According to HSE06, MoIr in P4/mmm (remark: without LO-TO splitting) has a highest zone-center phonon of 166 cm-1.
According to MACE-MPA-0 (machine-learned potential), LaLuScCd3 in I4/mmm (constrained to the LaLuScAg3 lattice) (remark: without LO-TO splitting) has a highest zone-center phonon of 184 cm-1.
According to optB88-vdW, Ni3SnN in Pm-3m (under biaxial strain of -3% in the (111) plane) (remark: without LO-TO splitting) has a highest zone-center phonon of 502 cm-1.
At the r²SCAN level, Li2ZnGeS4 in I-42m (remark: without LO-TO splitting) shows a highest zone-center phonon of 401 cm-1.
As measured, unstrained ZrO2 (tetragonal, P42/nmc) has a highest zone-centre phonon of 648 cm⁻¹ (powder, Raman spectroscopy). At the PBEsol level, t-zirconium oxide (under biaxial strain of +1% in the (100) plane) (remark: without LO-TO splitting) shows a highest zone-center phonon of 637 cm-1.
According to PET-OMat-S+D3(BJ) (machine-learned potential), RbAgSe in P63/mmc (remark: without LO-TO splitting) has a highest zone-center phonon of 155 cm-1.
According to MACE-MPA-0 (machine-learned potential), VPd2 in Cmcm (constrained to the VCu2 lattice) (remark: without LO-TO splitting) has a highest zone-center phonon of 316 cm-1.
At the PET-MAD-S 1.6 (machine-learned potential) level, Ca3Au2 in P-3m1 (remark: without LO-TO splitting) shows a highest zone-center phonon of 192 cm-1.
At the PBEsol+D3(BJ) level, AuCuGa2O4 in P-6m2 (at a pressure of 4 GPa) (remark: without LO-TO splitting) shows a highest zone-center phonon of 774 cm-1.
According to PBEsol, Ag2TiSeTe2 in Cmc21 (remark: without LO-TO splitting) has a highest zone-center phonon of 320 cm-1.
According to EAM (force field), CoAuAg2 in R3m (remark: without LO-TO splitting) has a highest zone-center phonon of 223 cm-1.
According to PET-OMat-S (machine-learned potential), Hf2Sn in I4/mcm (remark: without LO-TO splitting) has a highest zone-center phonon of 244 cm-1.
At the GFN1-xTB (tight binding) level, ordered W0.25Mo0.75Se2 in P-6m2 (-1.5% axial strain in the [11-20] direction) (remark: doubtful: it relaxed to a cell whose proportions differ from the given one's by over 8%; without LO-TO splitting) shows a highest zone-center phonon of 304 cm-1.
In experiments on Ga2O3 (β, C2/m) at ambient pressure, the highest zone-centre phonon is 766.7 cm⁻¹ (298 K, Ag(10), highest Raman-active mode). At the r²SCAN level, beta-Ga2O3 in C2/m (at 10 GPa) (remark: without LO-TO splitting) shows a highest zone-center phonon of 804 cm-1.
At the LDA level, MnSi2 (manganese disilicide) in P4/mmm (remark: doubtful: differences from other cells or methods may come from unequal k-meshes, smearings or other settings; without LO-TO splitting) shows a highest zone-center phonon of 507 cm-1.
At the MACE-MPA-0 (machine-learned potential) level, Sr2Ir2AlSi in P4mm (remark: without LO-TO splitting) shows a highest zone-center phonon of 290 cm-1.
According to LDA, CaSiF6 (calcium silicofluoride) in Fm-3m (constrained to the CaTiF6 lattice) (remark: without LO-TO splitting) has a highest zone-center phonon of 653 cm-1.
At the r²SCAN level, AgHg2InTe4 in I-42m (remark: without LO-TO splitting) shows a highest zone-center phonon of 161 cm-1.
At the r²SCAN level, MoSi2-type Au2Al in I4/mmm (under biaxial strain of +3% in the (110) plane, other dimensions fixed) (remark: without LO-TO splitting) shows a highest zone-center phonon of 183 cm-1.
According to PET-OMAD-S (machine-learned potential), In3As2Sb in I-4m2 (remark: without LO-TO splitting) has a highest zone-center phonon of 202 cm-1.
According to PBEsol, Na2MnSnCl6 in R3 (constrained to the Na2MnSnBr6 lattice) (remark: without LO-TO splitting) has a highest zone-center phonon of 228 cm-1.
At the MACE-MPA-0 (machine-learned potential) level, Nb4N5 in I4/m (-0.75% axial strain in the [100] direction) (remark: without LO-TO splitting) shows a highest zone-center phonon of 519 cm-1.
According to r²SCAN, TlPbTeCl in R3m (remark: without LO-TO splitting) has a highest zone-center phonon of 129 cm-1.
At the PBEsol level, V2Ru3Zn in P4/mmm (-2.4% axial strain in the [001] direction) (remark: without LO-TO splitting) shows a highest zone-center phonon of 288 cm-1.
According to PET-MAD-S 1.6 (machine-learned potential), SrAg2Al3 in P6/mmm (remark: without LO-TO splitting) has a highest zone-center phonon of 318 cm-1.
According to r²SCAN, MnTiF6 (manganese fluorotitanate) in R-3 (constrained to the MnNiF6 lattice) (remark: without LO-TO splitting) has a highest zone-center phonon of 612 cm-1.
At the HSE06 level, YNbN2 in P63/mmc (under biaxial strain of +3% in the (0001) plane) (remark: without LO-TO splitting) shows a highest zone-center phonon of 673 cm-1.
According to r²SCAN, wurtzite-kesterite Ag2ZnSiS4 (under biaxial strain of -1.5% in the (010) plane) (remark: without LO-TO splitting) has a highest zone-center phonon of 521 cm-1.
According to PBEsol, Zr4GaSi in I422 (remark: without LO-TO splitting) has a highest zone-center phonon of 315 cm-1.
At the SevenNet-0 (machine-learned potential) level, Mn5Al2 in R-3m (remark: without LO-TO splitting) shows a highest zone-center phonon of 341 cm-1.
At the r²SCAN level, La2S3 in R-3c (remark: without LO-TO splitting) shows a highest zone-center phonon of 296 cm-1.
According to PET-OMAD-S (machine-learned potential), KBeSb in P-6m2 (remark: without LO-TO splitting) has a highest zone-center phonon of 497 cm-1.